At the rVV10 level, chalcopyrite MgSiP2 [I-42d] shows a mean atomic volume of 21.3 A^3/atom. In the lab, it shows a volume of 20.65 Å³/atom (diffraction).

According to revPBE, orthorhombic YF3 has an E_form of -3.97 eV atom⁻¹. In experiments on it, the formation enthalpy is -1720 kJ/mol, or -4.45 eV/atom (298 K, thermochemical tables).

At the revTPSS level, zinc-blende CuCl [F-43m, no. 216] shows a calculated E_gap of 0.52 eV. Experimentally, it has a band gap of 3.5 eV (direct, approximate).

At the BEEF-vdW level, α-CoI2 shows an a-axis lattice constant of 4.096 Å and a c lattice constant of 7.008 Å. In experiments on it, a = 3.96 Å.

At the LAK level, chalcopyrite CuInSe2 shows a C33 of 74.0 GPa, a C44 of 32.7 GPa and a C66 of 29.6 GPa.

At the RPBE level, LaPdBi [F-43m, no. 216] shows a calculated minimum vertical gap between the valence and conduction bands of 0.14 eV.

At the rVV10 level, antifluorite Na2Te shows an E_form of -0.95 eV atom⁻¹. In the lab, it shows a formation enthalpy of -84 kcal/mol (298 K).

At the MS2 level, rock-salt BaS shows an a-axis lattice constant of 6.404 Å. As measured, it has a = 6.363 Å (cubic).

At the PBE level, LaOBr [P4/nmm, no. 129] (remark: it relaxed far from the starting structure) shows an a-axis lattice constant of 4.087 Å and a c lattice constant of 8.871 Å. When it is measured, a = 4.159, c = 7.392 Å (diffraction).

According to HSE06, CdI2-type VCl2 has a spin moment at the V site of 2.49 Bohr magnetons.

According to vdW-DF3-opt2, cubic TlI has an a-axis lattice constant of 4.188 Å. When it is measured, a = 4.2 Å (CsCl type, 298 K).

According to OFR2, chalcostibite CuSbS2 [Pnma, no. 62] has an E_form of -0.28 eV atom⁻¹. As measured, it has a formation enthalpy of -127 kJ/mol (at 298 K, by electromotive force measurements).

According to HSE06+D3, K3Nb2AsSe11 [Cc, no. 9] has an a-axis lattice constant of 14.626 Å, a cell parameter along the b axis of 12.547 Å, a c lattice constant of 9.734 Å and a unit-cell angle β of 100.69 deg.

At the PBEsol, at 300 K with vibrations, on the crystal relaxed again in that level, TiN shows a mean atomic volume of 9.4 A^3/atom. In the lab, it shows a volume of 9.51 Å³/atom (diffraction).

According to MS2, orthorhombic I [Cmce] has an a-axis lattice constant of 7.941 Å, a cell parameter along the b axis of 4.560 Å and a c lattice constant of 9.906 Å. Experiment gives it a = 4.78, c = 9.77 Å (on the paper's own axes).

According to r²SCAN0, L12 Mn3Ir has an E_form of -0.35 eV atom⁻¹.

According to optB88-vdW, hexagonal WC has a B_0 of 383 GPa. Experiment gives it a bulk modulus of 384 GPa (WC type).

According to HSE06, InBr [Cmcm] has a calculated E_gap of 1.76 eV. In experiments on it, the band gap is 2.13 eV (an indirect exciton gap, at 2 K, by wavelength-modulated absorption, on a single crystal).

At the vdW-DF2 level, CdGeP2 chalcopyrite shows an a-axis lattice constant of 5.967 Å and a c lattice constant of 11.272 Å. When CdGeP2 (I-42d) is measured, a = 5.74 Å.

At the G0W0 from HSE06 level, Zn2MoO4(SeO3) [P21] (on the r2SCAN structure) shows a calculated minimum vertical gap between the valence and conduction bands of 6.62 eV.

At the PBE level, TiAu2 [I4/mmm, no. 139] (remark: in its own antiferromagnetic order) shows a net magnetic moment μ of 0.00 Bohr magnetons per atom.

According to r²SCAN+rVV10, NaCl-type SrO has a crystal cohesive energy of 5.44 eV atom⁻¹. Experimentally, it has a cohesive energy of 5.2008 eV per atom (cubic, 0 K).

According to PBEsol, kieserite-type FeSO4·H2O has an a-axis lattice constant of 6.823 Å, a cell parameter along the b axis of 7.774 Å, a c lattice constant of 7.573 Å and a unit-cell angle β of 115.52 deg. When it is measured, a = 7.04, b = 7.576, c = 7.745 Å (single crystal, 113 K, single-crystal XRD, on the paper's own axes).

According to r²SCAN0, InF3 [R-3c, no. 167] has a calculated E_gap of 7.82 eV. Measurements on it find a band gap of 8.2 eV.